Formula & Symmetry & Case & Theory & Result & experiment \\
\hline
NbCo$_{2}$Al & P4/mmm & - & DFT-PBE & density of electronic states g(E) within roughly 0.4 eV on either side of the Fermi level 0.786 states/eV per atom & - \\
TiPdSi$_{2}$ & P2$_{1}$/m & (010)-oriented surface, film thickness 3.5 Å & DFT-PBEsol & density of electronic states g(E) within roughly 0.2 eV on either side of the Fermi level 0.784 states/eV per atom & - \\
CuAl2-type CrSb$_{2}$ & - & - & DFT-PBE & magnetic moment 0.7 μ_B/atom & saturation moment per atom 0.4 μB (saturation moment) \\
BaCdSbF & P4/nmm & - & PET-OMat-S (machine-learned potential) & average volume per atom 27 Å3/atom & volume 25.53 Å³/atom (200 K, diffraction) \\